First-principles data

1. baddeleyite titanium dioxide(010), 4.9 Å film: SCAN electron affinity (EA) 3.75 eV [lab value: TiO2 (phase not stated): electron affinity = 3.9 eV]
2. Fe5B2(100) [No. 65], 5.8 Å film: HSE06 N(E) within ~0.2 eV of EF 0.267 states/eV per atom, spin polarization near EF -2.07 %, largest local magnetic moment (spin contribution) 3.329 Bohr magnetons
3. BaBi2F12 [No. 2], atomically thin sheet, 1 layer: HSE06+D3(BJ) electron affinity (EA) 7.07 eV
4. BaMg6Ag4 [P-6m2], neutral Ag-on-Mg antisite (12-fold site), 33-atom cell, from the pure elements: r²SCAN+SOC (remark: doubtful: it includes the strain energy of another functional's geometry) formation energy 0.15 eV
5. Ba3Rh2O7 [No. 139]: r2SCAN lattice parameter along the a axis 4.011 Å, cell length c 21.38 Å
6. TaRhP(001) [No. 62], 3.6 Å film: r2SCAN N(E) within ~0.2 eV of EF 0.745 states/eV per atom
7. SiGeSb2Se6 [No. 146]: PET-OMat-S+D3(BJ) (machine-learned potential) bulk modulus B 30 GPa
8. zirconium triselenide [No. 11], silicon incorporated on the selenium sublattice (site 2 of 3), 1 in 24: r2SCAN computed ε(lowest unoccupied) − ε(highest occupied) 0.000 eV
9. double perovskite MgLa2TiO6, carbon incorporated on the oxygen sublattice (site 3 of 3), 1 in 24: SCAN+rVV10 computed largest energy gap near the Fermi level 1.143 eV, computed ε(lowest unoccupied) − ε(highest occupied) 1.143 eV
10. PbSnS2(100) [No. 59], 6.2 Å film: vdW-DF-cx (remark: doubtful) WF 4.08 eV [lab value: Sn0.5Pb0.5S (alloy, orthorhombic layered (SnS type), Pnma): work function = 4.2 eV (film, (100) face, UPS)]
11. Tl2MnCl2Br4(101) [No. 139], 5.7 Å film: HSE06 computed bandgap energy 1.44 eV
12. Sc4IrAl3 [No. 47], neutral scandium antisite on the iridium site, 32-atom cell: r2SCAN mean radial displacement of the defect's first coordination shell (positive outward) 0.036 Å, largest atomic shift in the host crystal 0.141 Å
13. Mg2Zr2Ti [No. 139]: r²SCAN+D3(BJ)-ATM cell volume per atom 21.4 Å^3/atom
14. cubic Laves phase GdIr2, zirconium incorporated on the gadolinium sublattice, 1 in 8: PBEsol N(E) within ~0.4 eV of EF 0.778 states/eV per atom, spin polarization near EF -2.82 %, total spin moment per cell 49.19 Bohr magnetons, largest local magnetic moment (spin contribution) 7.016 Bohr magnetons
15. TaW5Mo3 [No. 2], neutral missing molybdenum atom (site 3 of 4), 36-atom cell, from the pure elements: PET-OMAD-S (machine-learned potential) formation energy 3.49 eV
16. CaPtAl [Pnma], (100) surface, 10.6 Å film: PBEsol (remark: doubtful) N(E) within ~0.2 eV of EF 0.600 states/eV per atom
17. PtPd5(010) [No. 12], 4.1 Å film: TM WF 4.71 eV
18. wurtzite InSb [P63mc], Ir substituting for In, 12.5% Ir: r2SCAN computed ε(lowest unoccupied) − ε(highest occupied) 0.000 eV
19. LiFeHf2O6 [No. 146]: PBEsol Debye temperature from elastic constants 417.0 K
20. TiAl3-type VPt3, hafnium incorporated on the vanadium sublattice, 1 in 9: PBEsol substitutional energy -1.89 eV
21. CaCoSi [P4/nmm], Mn substituting for Co, 1 in 8: HSE06 N(E) within ~0.4 eV of EF 0.391 states/eV per atom
22. AuCuIn(001) [No. 139], 6.8 Å film: rMS-RPBEl (remark: doubtful) WF 4.10 eV
23. Rb2OsO2F4 [C2/m]: SevenNet-0 (machine-learned potential) bulk modulus B 23 GPa
24. Mg2Pd3Sb, thin (11-20)-oriented layer, about 9 Å thick (on the ordered crystal's own axes): PBEsol N(E) within ~0.2 eV of EF 0.347 states/eV per atom